At the hybrid DFT (HSE06) level, ZrK2Se3 (space group C2/m) shows a calculated smallest direct band-gap energy E_g,dir of 2.34 eV.
At the hybrid DFT (HSE06) level, sodium antimony disulfide (space group R-3m) shows a calculated smallest direct band-gap energy E_g,dir of 1.76 eV and a calculated band gap including spin-orbit coupling of 1.46 eV. In experiments on NaSbS2 (alloy, Fm-3m), the smallest direct gap is 2.0 eV (film, optical absorption). In experiments on NaSbS2 (monoclinic, C2/c), the band gap is 1.73 eV (powder, 300 K, UV-Vis diffuse reflectance).
At the DFT (r2SCAN) level, CaZnNCl (space group Cmcm) shows a calculated smallest direct band-gap energy E_g,dir of 2.75 eV.
According to hybrid DFT (HSE06), PtAc2O2 (space group I4/mmm) has a calculated smallest direct band-gap energy E_g,dir of 1.86 eV, a density of 10.25 g cm⁻³ and a ΔE vs. competing phases of 73 meV atom⁻¹.
At the PBE0 level, Ti2Zn3MgO8 (space group C2/c) shows a calculated smallest direct band-gap energy E_g,dir of 4.64 eV and a density of 4.92 g cm⁻³.
According to DFT (r2SCAN), Cu2MgSnS4 (space group I-4) has a calculated smallest direct band-gap energy E_g,dir of 0.67 eV. As measured, Cu2MgSnS4 (I-4) has a band gap of 1.55 eV (film, optical absorption).
At the hybrid DFT (HSE06) level, PdLiKSb2 (space group Cmcm) shows a calculated smallest direct band-gap energy E_g,dir of 0.68 eV and a calculated band gap including spin-orbit coupling of 0.57 eV.
At the r²SCAN+rVV10 level, Li6KI7 (space group Cmc21) shows a calculated smallest direct band-gap energy E_g,dir of 4.60 eV.
At the hybrid DFT (HSE06) level, NbSe2Cl2 (space group C2/m) shows a calculated smallest direct band-gap energy E_g,dir of 1.67 eV.
According to hybrid DFT (HSE06), Al6Sr4O12Te sodalite has a calculated smallest direct band-gap energy E_g,dir of 3.76 eV.
According to DFT (r2SCAN), GaLiK2F6 (space group Fm-3m) has a calculated smallest direct band-gap energy E_g,dir of 7.59 eV.
At the hybrid DFT (HSE06) level, WCsO2F3 (space group Ima2) shows a calculated smallest direct band-gap energy E_g,dir of 5.96 eV.
At the hybrid DFT (HSE06) level, orthorhombic BaCl2 (space group Pnma) shows a calculated smallest direct band-gap energy E_g,dir of 6.30 eV.
At the DFT (r2SCAN) level, sodium sulphate (space group C2) shows a calculated smallest direct band-gap energy E_g,dir of 5.96 eV.
At the hybrid DFT (HSE06) level, LuAgTe2 (space group P-4n2) shows a calculated smallest direct band-gap energy E_g,dir of 0.94 eV.
At the hybrid DFT (HSE06) level, HgPSeS2 (space group P-1) shows a calculated smallest direct band-gap energy E_g,dir of 2.48 eV.